Computed values

BaCu2TiS4 (space group I222), at a pressure of 3 GPa
functional: r2SCAN
cell volume per atom: 21.4 Å^3/atom

KNa4I5 (space group Immm)
functional: r2SCAN
cell volume per atom: 36.0 Å^3/atom

V3Ru2Fe (space group P4/mmm), at a pressure of 12 GPa
functional: PBEsol
cell volume per atom: 12.1 Å^3/atom

bismuth orthoniobate (space group C2/c), biaxially strained by +0.75% in the (010) plane
functional: r2SCAN
cell volume per atom: 13.3 Å^3/atom
expt.: unstrained BiNbO4 (P-1): volume = 13.55 Å³/atom (diffraction)